At the PET-OMat-S (machine-learned potential) level, LaYC4 (space group Cmmm) shows a cell volume per atom of 15.6 Å³/atom. According to LDA, N2 Nb2 Ru1 Ti1 (space group No. 44) (remark: doubtful: it includes the strain energy of another functional's geometry) has a ΔHf of -1.00 eV/atom. In experiments on unstrained CdSe (P63mc), the volume is 28.05 Å³/atom (diffraction). At the HSE06 level, B1 CdSe (biaxial ε∥ = +1%, (001) plane) shows a cell volume per atom of 23.3 Å³/atom. According to r²SCAN, MgAg2TiS4 (space group I-4) (remark: without LO-TO splitting) has an ω_max(Γ) of 407 cm^-1. At the SevenNet-l3i5 (machine-learned potential) level, Ba1 Pb1 Pd1 Si2 (space group No. 107) (same cell size and shape as BaPdGeSi2) (remark: without LO-TO splitting) shows an ω_max(Γ) of 333 cm^-1. According to r²SCAN, kesterite Cu2ZnGeS4 (space group I-4) (+2% biaxial strain in the (100) plane) has a strain-induced change in total energy of 4.604 meV per atom and a mean in-plane stress σ∥ (positive = tensile) of 1.961 GPa. At the EAM (force field) level, Co1 Cu3 (space group No. 166) shows a lowest ω_opt(Γ) (< 0 if imaginary) of -40.98 cm^-1. According to r2SCAN+D3(BJ)-ATM+SOC, As2 Ga3 In2 N3 (space group No. 160) has a computed energy gap of 0.00 eV. At the LDA level, Br1 Cl1 Lu1 Sc1 Te2 (space group No. 25) (biaxial ε∥ = -1.5%, (001) plane) shows a strain-induced change in total energy of 5.072 meV per atom and a mean in-plane stress σ∥ (positive = tensile) of -1.746 GPa. At the DSH+SOC level, Au1 La1 Pb1 Se1 Te2 (space group No. 63) shows a computed Eg (direct) of 1.101 eV. At the HSE06 level, Ba4BiAsO8 (space group Cmmm) shows a distance from Bi to its farthest first-shell neighbor of 2.306 Å. At the AFQMC level, zinc-blende MgTe shows a bulk modulus B of 40 GPa. According to r2SCAN+D3(BJ), I1 La1 S1 (space group No. 166) (remark: without LO-TO splitting) has an ω_max(Γ) of 261 cm^-1. According to PBEsol, CuGaSiO4 (space group Imma) has a computed energy gap of 0.00 eV. According to PET-OMAD-S (machine-learned potential), HfAgGa (space group P-6m2) (on the lattice of HfPdGa) (remark: without LO-TO splitting) has an ω_max(Γ) of 247 cm^-1. Experiment gives Ag1 Ba1 Se3 Y1 (Cmcm) a volume of 26.36 Å³/atom (diffraction). At the r²SCAN level, Ag1 Ba1 Se3 Y1 (space group No. 63) shows a cell volume per atom of 27.2 Å³/atom.